Calculated properties

RuCo6Ni (space group Pm) by PET-OMat-S (machine-learned potential) → volume 11.3 Å³ per atom
monoclinic Ni4B3, (100) in-plane biaxial strain of -1% by PBE → volume 8.4 Å³ per atom [experiment: unstrained Ni4B3 (C2/c): volume = 8.52 Å³/atom (diffraction)]